| compound | space group | system | theory | remark | result | lab value |
|---|---|---|---|---|---|---|
| DyVO4 | I4_1/amd | based on the r2SCAN crystal structure | G0W0@PBE | 4f levels left out | computed smallest direct band-gap energy Eg,dir 4.93 eV | band gap 3.72 eV (powder, diffuse reflectance) |
| franklinite (ZnFe2O4) | - | - | HSEsol | - | computed smallest direct band-gap energy Eg,dir 2.71 eV | smallest direct gap 2.3 eV (spinel, optical) |
| C12H7CeN2O7 | Cc | - | r2SCAN+rVV10 | - | computed smallest direct band-gap energy Eg,dir 0.15 eV | - |
| Ta2NiS5 | Cmcm | structure from HSE06 relaxation | G0W0@HSE06 | - | computed smallest direct band-gap energy Eg,dir 0.60 eV | band gap 0.3 eV (single crystal, 15 K, electronic Raman scattering) |
| CrV2O6 | P-1 | - | HSE06 hybrid DFT | - | computed smallest direct band-gap energy Eg,dir 2.57 eV | - |
| AgCuAl2Te4 | I-4 | - | GW (G0W0@r2SCAN) | - | computed smallest direct band-gap energy Eg,dir 2.33 eV; computed electronic band gap Eg with SOC included 2.18 eV; computed min. direct gap (incl. SOC) 2.18 eV | - |
| Ca5MoN5 | Pbcm | - | r2SCAN meta-GGA | - | computed smallest direct band-gap energy Eg,dir 0.43 eV | - |
| NaNpS2 | R-3m | - | r2SCAN meta-GGA | - | computed smallest direct band-gap energy Eg,dir 0.69 eV | - |
| Tl2NiI2Cl2 | Fmmm | - | HSE06 hybrid DFT | - | computed smallest direct band-gap energy Eg,dir 1.67 eV; computed electronic band gap Eg with SOC included 1.51 eV | - |
| PbVO2(SeO3)F | Pbca | based on the r2SCAN crystal structure | G0W0@r2SCAN, plus r2SCAN's shift by spin-orbit coupling | - | computed smallest direct band-gap energy Eg,dir 4.65 eV | - |
| Co3InSnS2 | R-3m | - | GW (G0W0@HSE06) | - | computed smallest direct band-gap energy Eg,dir 0.96 eV; computed electronic band gap Eg with SOC included 0.61 eV; computed min. direct gap (incl. SOC) 0.84 eV | - |
| Cu2HgSnTeSe3 | Cm | - | GW (G0W0@HSE06) | - | computed smallest direct band-gap energy Eg,dir 0.37 eV | - |
| La7TcCl12 | R-3 | - | r2SCAN+rVV10 | - | computed smallest direct band-gap energy Eg,dir 0.34 eV | - |
| Na3MnH6 | Fm-3m | - | r2SCAN meta-GGA | - | computed smallest direct band-gap energy Eg,dir 0.89 eV | - |
| Rb2MgPaS4 | P2/m | - | HSE06 hybrid DFT | - | computed smallest direct band-gap energy Eg,dir 1.90 eV | - |
| Y3CuSiS7 | P6_3 | - | GW (G0W0@r2SCAN) | - | computed smallest direct band-gap energy Eg,dir 3.25 eV; computed electronic band gap Eg with SOC included 3.04 eV; computed min. direct gap (incl. SOC) 3.24 eV | - |
| Cs3Sb2Br9 | P-3m1 | - | revTPSS | - | computed smallest direct band-gap energy Eg,dir 2.09 eV | optical gap 2.66 eV (powder, exciton absorption peak) |